DFT results

Cs2Sn2O3 in P21 by DFT (r2SCAN) → volume 26.4 Å³ per atom [experiment: Cs2Sn2O3 (Pnma): volume = 26.63 Å³/atom (diffraction)]
stibioclaudetite (SbAsO3) by r2SCAN+rVV10 → volume 15.9 Å³ per atom [experiment: volume = 16.33 Å³/atom (diffraction)]